First-principles data

CuH2AsO4 [Pna21] by HSE03 (remark: doubtful) => computed widest gap near the Fermi level 1.552 eV
β-Li3PO4 [Pmn21] by HSE06@PBE => computed widest gap near the Fermi level 7.693 eV, computed gap between filled and empty levels 7.693 eV [experiment: Li3PO4 (Pnma): optical gap 8.16 eV (single crystal, 293 K, optical absorption edge at K = 100 cm-1)]